Simulation summary

Formula, Symmetry, System, Method, Remark, Top optical phonon [cm-1], experiment
dry ice (carbon dioxide), -, under 2 GPa pressure, rVV10, without LO-TO splitting, 2309, "CO2 (alpha-CO2 (cubic), Pa-3): highest zone-centre phonon 2344 cm⁻¹ (film, 65 K, infrared transmission spectroscopy)"
Ga₇As₅Sb₂, R3m, -, PET-OMAD-S+D3(BJ) (machine-learned potential), without LO-TO splitting, 270, -
Nb2Sn3S10, C2/m, -, PET-OMat-S+D3(BJ) (machine-learned potential), without LO-TO splitting, 358, -
Co5Pt4Ni, Pmmm, -, EAM (force field), without LO-TO splitting, 270, -
Ta3Ni, Pm-3n, -, DFT-HSE06, without LO-TO splitting, 283, -
Al₂Sc₃Ga₂N₇, I4mm, -, MACE-MPA-0 (machine-learned potential), without LO-TO splitting, 717, -
Al3Cu4, I4/mmm, -, DFT-PBEsol, without LO-TO splitting, 374, -
Rh7Ag, Fm-3m, -, PET-OMAD-S (machine-learned potential), without LO-TO splitting, 258, -
ZnGe₂O₅, P-1, -, MACE-MPA-0+D3(BJ) (machine-learned potential), without LO-TO splitting, 785, -
orthorhombic mercuric oxide, -, under uniaxial strain of +0.75% in the [100] direction, PBEsol+D3(BJ), doubtful: it relaxed to a cell whose proportions differ from the given one's by over 8%; without LO-TO splitting, 459, -
Au₄Mg₃, Immm, -, SevenNet-l3i5 (machine-learned potential), without LO-TO splitting, 253, -
CuGaClBr3, P1, -, DFT-PBEsol, without LO-TO splitting, 328, -
RhTeBr, P3m1, -, rev-vdW-DF2, without LO-TO splitting, 239, -
Na₃VTe₄, I-43m, -, PET-OMAD-S (machine-learned potential), without LO-TO splitting, 287, -
Ca₈Ni₃Pt, Pm, -, PET-OMat-S (machine-learned potential), without LO-TO splitting, 202, -
HfTiAs, P-62m, -, PET-OMAD-S (machine-learned potential), without LO-TO splitting, 322, -